Simulation summary

Compound  Symmetry  System  Theory  Remark  Highest-frequency Γ mode without LO–TO splitting [cm-1]  measured
Mg2Pt2Si3  #12  -  PET-OMat-S (machine-learned potential)  without LO-TO splitting  371  -
PbGe11  #21  -  GFN1-xTB (tight binding)  without LO-TO splitting  219  -
Zr4NiGa  #124  -  PET-OMat-S (machine-learned potential)  without LO-TO splitting  232  -
CoPt4Ni8  #12  -  MACE-MPA-0 (machine-learned potential)  without LO-TO splitting  227  -
Nb7Ti  #139  -  PET-OMat-S (machine-learned potential)  without LO-TO splitting  216  -
Mo2AlCo5  Amm2  -  SevenNet-l3i5 (machine-learned potential)  without LO-TO splitting  326  -
C15Bi2O15W3  #2  at 2 GPa  rVV10  doubtful: the cell isn't fully relaxed; without LO-TO splitting  2050  -
AlNbC2  #123  -  MACE-MPA-0 (machine-learned potential)  without LO-TO splitting  396  -
Pt5Ag3  #38  -  PET-OMat-S (machine-learned potential)  without LO-TO splitting  183  -
Ta3CaN  #63  -  MACE-MPA-0 (machine-learned potential)  without LO-TO splitting  449  -
Ba2CN2Cl2  C2/m  -  PBEsol  without LO-TO splitting  2018  -
Co2Pt5Ni3  #12  -  EAM (force field)  without LO-TO splitting  245  -
CaV7O12  #204  -  SevenNet-0 (machine-learned potential)  without LO-TO splitting  597  -
zinc-blende GaSb  -  (001) biaxial strain, ε = -0.8%  r2SCAN  without LO-TO splitting  228  GaSb (F-43m): highest zone-centre phonon = 226 cm⁻¹ (by Raman scattering, on a bulk sample)
TaWN2  #187  (0001) biaxial strain, ε = -3.6%  optB88-vdW  without LO-TO splitting  549  -
SrZrF6  #148  -  PET-MAD-S 1.6 (machine-learned potential)  without LO-TO splitting  611  -